{"formula": "FeSi-type BeAu", "case": "(001) facet, d_slab = 4.7 Å", "xc": "r²SCAN+D3(BJ)-ATM", "theoretical energy gap [eV]": 0.00, "observed": "bulk BeAu (P213): band gap 0 eV (a metal, no gap)"}
{"formula": "Ti3Hf3C2N4", "sg": "#8", "case": "Zr_Ti defect (next to 1 C and 5 N), 1 out of 9", "xc": "SevenNet-0 (machine-learned potential)", "substitution energy E_sub [eV]": 0.33}
{"formula": "PdRuSi4", "sg": "#166", "xc": "PET-OMat-S (machine-learned potential)", "elastic constant C44 [GPa]": 20.56, "Voigt-Reuss-Hill Poisson ratio ν_VRH": 0.443, "polycrystalline longitudinal sound velocity [km s⁻¹]": 5.477, "vt (polycrystal) [km s⁻¹]": 1.752, "ΘD (elastic) [K]": 237.4}
{"formula": "rock-salt AlAs", "sg": "Fm-3m", "case": "neutral As-on-Al antisite, 54-atom cell", "xc": "vdW-DF-cx", "remark": "doubtful", "electronic density of states near the Fermi level (within about 0.4 eV) [states/eV per atom]": 0.326}